First-principles data

Formula & Space group & System & Functional & Result & expt. \\
\hline
WMnN$_{2}$ & P6$_{3}$/mmc, no. 194 & - & PBEsol+SOC & theoretical VBM–CBM gap 0.00 eV & - \\
W3NP & I4/mcm & - & PBEsol & ΔE$_{f}$ -0.13 eV atom⁻¹ & - \\
α-MoNiO$_{4}$ & C2/m, no. 12 & - & PBEsol+DMFT & highest long-lived on-site d-electron moment in the paramagnetic (PM) phase 1.843 Bohr magnetons; maximum instantaneous local moment of a d shell 1.894 Bohr magnetons & - \\
GaY & Cmcm, no. 63 & - & HSE06 & ΔE$_{f}$ -0.77 eV atom⁻¹ & formation enthalpy = -140 kJ/mol (powder, high-temperature direct synthesis calorimetry) \\
Pt$_{6}$MnTiSc$_{4}$ & P$\bar{3}$m1, no. 164 & - & r2SCAN & ΔE$_{f}$ -1.10 eV atom⁻¹ & - \\
MnGe & P6/mmm, no. 191 & spins ferromagnetic & LDA+SOC & mean density of states in a window of roughly ±0.4 eV centred on E$_{F}$ 0.882 states/eV per atom; maximum local spin moment 1.778 Bohr magnetons; largest magnitude of the atomic orbital moment μ$_{L}$ 0.026 Bohr magnetons & MnGe (B20, P213): ordered moment = 1.81 μB (for Mn, neutron powder diffraction) \\
GaYAg$_{2}$GeO$_{6}$ & C2, no. 5 & at 3 GPa & r2SCAN & electron band mass 0.47 m0 & - \\
AlCsSe$_{2}$ & C2/c, no. 15 & - & PBEsol & frequency of the lowest Γ-point optical mode (negative values denote imaginary frequencies) 30.10 cm⁻¹; relative permittivity ε$_{r}$ (electronic contribution, averaged over directions) 4.120; directionally averaged long-wavelength refractive index 2.030 & - \\
MoTiCN & P4/mmm, no. 123 & - & PET-OMAD-S (machine-learned potential) & bulk elastic modulus 262 GPa & - \\
C10H8 & P21/c & at 1.5 GPa & HSE06+BSE & exciton binding energy (lowest direct state) 1.103 eV; photon energy of the first optically allowed exciton resonance 3.221 eV; index of refraction at 589 nm (excitons included) 2.047 & - \\
Ruddlesden-Popper Sr2SnO4 & I4/mmm & -1% uniaxial strain along [110] & mTASK & theoretical VBM–CBM gap 4.80 eV & unstrained Sr2SnO4 (Cmce): optical gap = 4.6 eV (roughly, at an unstated temperature, by optical absorption) \\
CsK2Cr3Te6 & C2/m & spins ferromagnetic & optPBE-vdW & net magnetic moment μ 0.75 μ_B/atom & - \\
InCu$_{7}$ & Fm$\bar{3}$m, no. 225 & - & HSE06 & ΔE$_{f}$ 0.00 eV atom⁻¹ & - \\
ordered In$_{0.5}$Al$_{1.5}$NAs & Cm, no. 8 & at 3 GPa & PBEsol & atomic volume 16.4 Å^3/atom & - \\
Ni4AgCu & Amm2 & - & r2SCAN+rVV10 & mean density of states in a window of roughly ±0.2 eV centred on E$_{F}$ 1.048 states/eV per atom; spin polarization near the Fermi level -70.22 %; maximum local spin moment 0.682 Bohr magnetons & - \\
Nb$_{3}$Al$_{4}$C$_{6}$ & R$\bar{3}$m, no. 166 & - & r2SCAN & atomic volume 11.3 Å^3/atom & - \\